Simulation summary

Compound	Symmetry	measured	Functional	Result
monoclinic Br8 Mg2 Mn1 Na1	P2/m, no. 10	-	r²SCAN+U+rVV10	calculated minimum direct band gap 0.50 eV
monoclinic F2 K2 O2	P2_1/c, no. 14	-	HSE	calculated minimum direct band gap 3.85 eV
tetragonal Ca3 Cd1 Se4	P4/mmm, no. 123	-	HSE	calculated minimum direct band gap 2.09 eV; calculated energy gap including spin-orbit interaction 1.85 eV
orthorhombic Bi1 Cd1 Na1 O4	Imma, no. 74	-	HSE	calculated minimum direct band gap 1.90 eV; calculated energy gap including spin-orbit interaction 1.91 eV; calculated spin-orbit-corrected direct band-gap energy 1.93 eV
orthorhombic Gd2 O1 Se2	Pnma, no. 62	-	HSE	calculated minimum direct band gap 2.50 eV
orthorhombic Ca1 Ni2 O5	Pmmn, no. 59	-	HSE	calculated minimum direct band gap 1.86 eV
tetragonal Bi2 Fr1 Mg4 Sb1	P4/mmm, no. 123	-	HSE	calculated minimum direct band gap 1.34 eV; calculated energy gap including spin-orbit interaction 0.78 eV; calculated spin-orbit-corrected direct band-gap energy 0.78 eV
KSnAs	P63mc	band gap 0.65 eV (powder, diffuse reflectance)	HSE	calculated minimum direct band gap 0.92 eV; calculated energy gap including spin-orbit interaction 0.87 eV; calculated spin-orbit-corrected direct band-gap energy 0.89 eV
rhombohedral Fe1 O24 P6 Ta3	R3, no. 146	-	HSE	calculated minimum direct band gap 4.60 eV; calculated energy gap including spin-orbit interaction 4.56 eV
monoclinic Ag1 C1 N6 O2	P2/c, no. 13	-	HSE	calculated minimum direct band gap 3.59 eV; calculated energy gap including spin-orbit interaction 3.48 eV
double perovskite Cs2KAgF6	-	-	HSE	calculated minimum direct band gap 3.09 eV
orthorhombic Mg2 Mn1 Np1 O8	Cmmm, no. 65	-	HSE	calculated minimum direct band gap 0.53 eV; calculated energy gap including spin-orbit interaction 0.50 eV